DFT results

With r²SCAN+U+rVV10, we obtain for RbCoSeCl₆ (space group P1, triclinic) an electron density of states mass of 7.6 m_e, an effective density of conduction states at 300 K of 5.2e+20 per cm³, a distance to the next conduction band of its spin of 1.75 eV, a hole mass of 7.1 m_e, a hole density of states mass of 9.1 m_e and an effective density of valence states at 300 K of 6.9e+20 per cm³. With r²SCAN+rVV10, we obtain for CuSn₂TeS₃ (space group R-3m, rhombohedral) an electron mass (in the ab plane) of 0.96 m_e and an electron mass (along c) of 0.97 m_e. With r2SCAN meta-GGA, we obtain for Fe₈Ge (space group I4/mmm, tetragonal) a states at the Fermi level per eV per atom of its element (Fe 3d) of 0.64, a states at the Fermi level per eV per atom of its element (Ge 4s) of 0.059 and a states at the Fermi level per eV per atom of its element (Ge 4p) of 0.28. With r2SCAN meta-GGA, we obtain for TiPd5Ag2 (space group I4/mmm) a mean Bader basin volume (Ti) of 9.6 Å³, a mean Bader basin volume (Pd) of 16.4 Å³ and a mean Bader basin volume (Ag) of 15.8 Å³. Calculations on Ca₄In₂O (space group I4₁/amd, tetragonal) with r2SCAN meta-GGA yield a mean Bader basin volume (Ca) of 15.2 Å³, a mean Bader basin volume (In) of 44.9 Å³ and a mean Bader basin volume (O) of 16.6 Å³. Calculations on K₂ZrF₆ (space group Cmcm, orthorhombic) with r2SCAN meta-GGA yield a distance to the next valence band of 0.00 eV. Calculations on PtAg (space group P-6m2, hexagonal) with r2SCAN meta-GGA yield a states at Fermi level with spin-orbit coupling of 0.41 per eV per atom. Calculations on KSc(SeO₃)₂ (space group Pnma, orthorhombic) with r2SCAN meta-GGA yield an electrons per atom (filled shells, K 3p) of 6.0, a band centre from the valence band top (filled shells, K 3p) of -11.34 eV, an electrons per atom (filled shells, Sc 3d) of 1.2, a band centre from the valence band top (filled shells, Sc 3d) of -3.26 eV, an electrons per atom (filled shells, Se 4p) of 2.1 and a band centre from the valence band top (filled shells, Se 4p) of -4.89 eV. With r2SCAN meta-GGA, we obtain for Lu(CO₃)(OH) (space group P2₁2₁2₁, orthorhombic) a quadrupole coupling size (H) of 0.286 MHz, a highest NQR line (H) of 0.217 MHz, a field gradient Vzz (C) of 3.04 ×10²¹ V/m² and a field gradient's asymmetry (C) of 0.10. With r2SCAN meta-GGA, we obtain for Ca₆AuZn (space group I4/mmm, tetragonal) a mean Bader basin volume (Ca) of 28.5 Å³, a mean Bader basin volume (Au) of 46.9 Å³ and a mean Bader basin volume (Zn) of 44.8 Å³. Calculations on NbRhPt (space group Cmcm, orthorhombic) with r2SCAN meta-GGA yield a reflectance (450 nm) of 54 %, a reflectance (550 nm) of 56 %, a reflectance (633 nm) of 60 % and a reflectance (650 nm) of 60 %. Calculations on FrMg₄P₃ (space group P4/mmm, tetragonal) with r²SCAN+rVV10 yield a mean Bader charge (Fr) of 0.78 e, a mean Bader charge (Mg) of 1.60 e and a mean Bader charge (P) of -2.39 e. Calculations on Cs₂ZrI₄Br₂ (space group C2/m, monoclinic) with r²SCAN+rVV10 shifted to the HSE06 gap yield a refractive index at long wavelengths of 2.07, an electronic permittivity of 4.30, a refractive index at 589 nm of 2.22, a birefringence at long wavelengths of 0.075, a birefringence at 589 nm of 0.130 and a Abbe number of 7.6. With r2SCAN meta-GGA, we obtain for LaNiSn (space group C2/m, monoclinic) a computed band gap with spin-orbit coupling of 0.00 eV. In the lab, LaNiSn (Pnma) shows a band gap of 0 eV (a metal, no gap). With r²SCAN+rVV10, we obtain for the 119Sn Mössbauer effect in Sn₄As₆P (space group Cc, monoclinic) a mean isomer shift against CaSnO3 or SnO2 of 2.39 mm/s. Calculations on Ni2MnAl (space group Fm-3m) with r2SCAN meta-GGA yield a mean Bader basin volume (Ni) of 15.4 Å³, a mean Bader basin volume (Mn) of 10.8 Å³ and a mean Bader basin volume (Al) of 6.3 Å³.